DFT results

| compound | symmetry | case | method | remark | top optical phonon [cm-1] | measured |
|---|---|---|---|---|---|---|
| orthorhombic YSI | Pmmn | - | rVV10 | without LO-TO splitting | 305 | - |
| trigonal trigermanium tetranitride | P31c | +3.6% biaxial strain in the (11-20) plane | GGA-PBEsol | without LO-TO splitting | 833 | unstrained Ge3N4 (Fd-3m): highest zone-centre phonon = 856 cm⁻¹ (powder, Raman spectroscopy) |
| A15 Mo3Sn | Pm-3n | +1.6% biaxial strain in the (110) plane | PET-MAD-S 1.6 (machine-learned potential) | without LO-TO splitting | 231 | - |
| trigonal LaY2NO2 | P-3m1 | - | GGA-PBEsol | without LO-TO splitting | 479 | - |
| tetragonal Sr4ZnIn | P4/mmm | - | HSE | without LO-TO splitting | 114 | - |
| orthorhombic silver aluminum ditelluride | Pmn2_1 | +1.6% biaxial strain in the (100) plane | r²SCAN | without LO-TO splitting | 353 | - |
| rhombohedral Cd4ZnS4Se | R3m | +2.4% biaxial strain in the (0001) plane | r²SCAN | without LO-TO splitting | 313 | - |
| orthorhombic LiAuS | Cmcm | - | LDA | without LO-TO splitting | 406 | - |
| Ni2PtAg3Bi6 | R-3 | -0.5% biaxial strain in the (0001) plane | PET-OMAD-S (machine-learned potential) | without LO-TO splitting | 166 | - |
| Ba5In | P4/mmm | -2.4% biaxial strain in the (100) plane | HSE | without LO-TO splitting | 84 | - |
| Si5GeSn4 | R3m | - | MACE-MPA-0 (machine-learned potential) | without LO-TO splitting | 395 | - |
| YTiGe | P4/nmm | on the lattice of YZrGe | r²SCAN | without LO-TO splitting | 241 | - |
| Cs2Mg2PAs | P4mm | - | PET-OMAD-S (machine-learned potential) | without LO-TO splitting | 304 | - |
| Cu2ZnSiO4 | C2/m | - | PET-MAD-S 1.6 (machine-learned potential) | without LO-TO splitting | 784 | - |
| orthorhombic TaW3Mo4 | Pmmm | - | HSE | without LO-TO splitting | 274 | - |
| rhombohedral ordered BaGa0.5Al0.5 | R3m | +4.5% biaxial strain in the (0001) plane, other dimensions held | r²SCAN | without LO-TO splitting | 251 | - |